First-principles data

crystal & space group & system & theory & calculated bandgap energy [eV] & lab value \\
\hline
ScAsO$_3$ & R3m, no. 160 & - & HSEsol & 5.63 & - \\
In$_2$Ba$_3$O$_6$ & I4/mmm, no. 139 & - & an optimally tuned hybrid with spin-orbit coupling & 2.70 & band gap 2.8 eV (tetragonal, powder) \\
In$_5$Lu$_6$SbO$_{18}$ & Cm, no. 8 & - & an optimally tuned hybrid with spin-orbit coupling & 2.72 & - \\
CaCdSeS & P3m1 & - & r2SCAN+rVV10 & 1.19 & - \\
Nb$_4$TaSb$_4$ & I4/m, no. 87 & - & DFT-r2SCAN & 0.00 & - \\
MnZr24W7N48 & Cm & - & DFT-HSE06 & 1.35 & - \\
V2Fe3Pt3 & P4/mmm & - & DFT-r2SCAN & 0.00 & - \\
HfBa$_2$O$_4$ & I4/mmm, no. 139 & - & PBE0 & 5.59 & - \\
Bi2WO6 & C2/m & - & DD-RSH-CAM with spin-orbit coupling & 3.66 & - \\
Pb4Bi2Se7 & C2/m & - & HSE06 with spin-orbit coupling & 0.09 & - \\
Cs$_7$RbMg$_4$(SeO$_4$)$_8$·24H$_2$O & P1, no. 1 & - & DFT-HSE06 & 6.19 & - \\
Pt$_3$Pd$_2$LaSi$_3$ & Cmcm, no. 63 & non-spin-polarized & DFT-r2SCAN & 0.00 & - \\
SnZn$_2$S$_4$ & I$\bar{4}$2m, no. 121 & - & DFT-HSE06 & 2.82 & - \\
BaGe$_4$O$_9$ & P321, no. 150 & - & DFT-HSE06 & 5.27 & - \\
Ga$_8$GeO$_{14}$ & Pmc2$_1$, no. 26 & - & DFT-r2SCAN & 2.23 & - \\
CaMg40Zn7N32 & Imm2 & - & r2SCANh & 2.06 & - \\
Ag$_3$Ge$_5$P$_6$ & I$\bar{4}$3m, no. 217 & - & an optimally tuned hybrid with spin-orbit coupling & 0.82 & band gap 0.76 eV (single crystal, p-type) \\
In$_2$Ag$_2$SeS$_3$ & C2, no. 5 & - & DFT-HSE06 & 1.34 & - \\
Ag2BeGeS4 & I-4 & - & DD-RSH-CAM with spin-orbit coupling & 3.14 & - \\
In$_{15}$Ca$_8$SbO$_{32}$ & R$\bar{3}$m, no. 166 & non-spin-polarized & r2SCANh & 1.70 & - \\
ScSb5 & P21/m & - & DFT-HSE06 & 0.00 & - \\
CaHf(BO3)2 & R-3 & - & an optimally tuned hybrid with spin-orbit coupling & 8.54 & - \\
Ru$_2$Ta & Pnma, no. 62 & - & DFT-HSE06 & 0.00 & - \\
Y$_2$CaTe$_4$ & P2/m, no. 10 & - & r2SCANh & 1.44 & - \\
Co$_3$FeB$_4$ & Pm, no. 6 & - & DFT-r2SCAN & 0.00 & - \\
K2SnSe2 & P21/c & - & DFT-HSE06 & 1.71 & - \\
Cu$_3$FeTi$_8$ & P4/mmm, no. 123 & - & DFT-r2SCAN & 0.00 & - \\
WSn$_3$O$_6$ & C2/c, no. 15 & - & DFT-HSE06 & 1.84 & - \\
Li2SrBi2 & P4/nmm & - & HSE06 with spin-orbit coupling & 0.00 & - \\
YSBr & Pmmn, no. 59 & - & DFT-HSE06 & 3.84 & - \\
Sc$_3$BiS$_6$ & P2$_1$/m, no. 11 & - & DD-RSH-CAM with spin-orbit coupling & 2.15 & - \\
IrY$_3$O$_6$ & R$\bar{3}$, no. 148 & - & r2SCANh & 3.54 & - \\